DFT results

Na2TaBiO6 (R3) | DFT (PBEsol) | volume: 12.5 Å³ per atom
K3Ag3Sb2 (R-3m) | DFT (PBEsol) | elastic constant C33: 41.18 GPa | elastic constant C44: 11.95 GPa | Poisson's ratio (Hill average): 0.286 | longitudinal speed of sound in a polycrystal: 2.792 km/s | transverse speed of sound in a polycrystal: 1.528 km/s | elastic Debye temperature: 163.5 K
Zr2SSe2Te (Cm) | HSE06+D3(BJ) | volume: 24.6 Å³ per atom
TaWCN (Pmm2) | r2SCAN meta-GGA | volume: 10.6 Å³ per atom
Hf2NbSe2Te4 (P3m1), +1% uniaxial strain along [11-20] | rVV10 | density of states within about 0.2 eV of the Fermi level: 0.430 states/eV per atom | energy relative to the unstrained cell: 0.647 meV/atom | uniaxial stress, positive in tension: 0.706 GPa
Ti2ZnN MAX phase, uniaxially strained by -2.4% along [1-100] | r2SCAN meta-GGA | lowest optical phonon at the zone centre (negative if imaginary): 82.89 cm⁻¹
MgCdZn2Se4 (Pmm2) | DFT (PBEsol) | lowest optical phonon at the zone centre (negative if imaginary): 40.17 cm⁻¹
Sr2AlNbO6 (I4/m), +2.4% uniaxial strain along [110] | DFT (PBEsol) (remark: without LO-TO splitting) | top optical phonon: 831 cm⁻¹
CaRhNiGa2 (I-4m2) | HSEsol | lowest optical phonon at the zone centre (negative if imaginary): 120.3 cm⁻¹
CaLaPdZn2 (Imm2) | r2SCAN meta-GGA (remark: without LO-TO splitting) | top optical phonon: 228 cm⁻¹
Zn2SnSiN4 (I-4), biaxial ε∥ = -1%, (001) plane | r2SCAN+D3(BJ) (remark: without LO-TO splitting) | top optical phonon: 815 cm⁻¹
CdTl2Cl2 (I4/mmm) | OFR2 | hole mass (harmonic mean over directions): 0.562 m_e
Bi2WO6 (bismuth tungstate) (Aea2), pressure: 2 GPa | r2SCAN meta-GGA (remark: doubtful: two programs disagree under PBEsol) | shortest distance from W to its first shell of neighbours: 1.795 Å
ZrTiFeAl3 (R3m) | EAM (force field) (remark: doubtful: it relaxed to a cell whose proportions differ from the given one's by over 8%) | highest zone-centre vibration of the computed cell: 438.4 cm⁻¹ | energy of mixing from Zr2FeAl3 and Ti2FeAl3 in the R-3m structure: -16.40 meV/atom
LaGaAl (P-6m2) | DFT (PBEsol) | energy of formation: -0.60 eV per atom
MgIn2Se4 (magnesium indium selenide) (R-3m) | rVV10 | lowest optical phonon at the zone centre (negative if imaginary): 26.22 cm⁻¹
CuCo5 (P-62m) | DFT (PBEsol) | density of states within about 0.2 eV of the Fermi level: 0.734 states/eV per atom | spin polarisation near the Fermi level: -57.07 % | largest spin moment on one atom: 1.638 μB
KCsO (P4/nmm) | HSE06 hybrid DFT | volume: 28.2 Å³ per atom
Ag2Au2SnPbO4 (C2) | DFT (PBEsol) | energy of formation: -0.54 eV per atom
Ga5N4Sb (I-4m2) | r2SCAN meta-GGA | density: 6.050 g/cm³ | mean distance to the nearest neighbour: 2.064 Å | lattice constant a: 3.151 Å | lattice constant c: 29.09 Å | mean distance from the N site to its 4 nearest neighbours: 1.949 Å
Co2NiSi3P6 (C2), biaxial ε∥ = +1.2%, (010) plane | r2SCAN meta-GGA | calculated band gap: 0.00 eV
TaRhNiLi (I-4m2), cell parameters taken from TaRhNiCu | DFT (PBEsol) | lowest optical phonon at the zone centre (negative if imaginary): 151.7 cm⁻¹
Zr2S2SeTe (P3m1), cell parameters taken from Pt2S2SeTe | HISS+SOC | calculated band gap: 0.00 eV
CuAu-ordered copper aluminum diselenide, uniaxially strained by -0.8% along [110] | rVV10 | volume: 21.9 Å³ per atom [observed: unstrained CuAlSe2 (I-42d): volume 21.54 Å³/atom (diffraction)]